{"formula": "LiLaSiS4", "sg": "Ama2", "xc": "HSE06", "theoretical least direct gap [eV]": 3.56, "measured": "band gap = 3.71 eV"}
{"formula": "BaCa2F6", "sg": "P-3m1", "xc": "HSE06", "formation energy [eV/atom]": -4.0}
{"formula": "Rb2DyCuSe3", "sg": "R-3m", "xc": "PBEsol", "remark": "4f moments left out", "magnetic moment [μB/atom]": 0.0}
{"formula": "Cu2O2Sn", "sg": "P2_1/c", "xc": "r2SCAN", "density [g/cm³]": 6.71, "cohesive energy [eV/atom]": 4.13}
{"formula": "inverse Heusler Mn2RhGa", "sg": "F-43m", "xc": "r2SCAN", "volume [Å³/atom]": 14}
{"formula": "CrGaS2", "sg": "R-3m", "xc": "PBE", "largest atomic moment [μB]": 2.77, "magnetisation [T]": 0.48, "size of the spin polarisation at Fermi level [%]": 89, "lead of parallel spins over the best other order [meV per magnetic atom]": 11}
{"formula": "In4Pt", "sg": "P4/mmm", "xc": "r2SCAN", "magnetic moment [μB/atom]": 0.0}
{"formula": "LiHfPtZn", "sg": "F-43m", "xc": "r2SCAN", "largest atomic moment [μB]": 0.21, "magnetisation [T]": 0.15, "size of the spin polarisation at Fermi level [%]": 15, "lead of parallel spins over the best other order [meV per magnetic atom]": 10}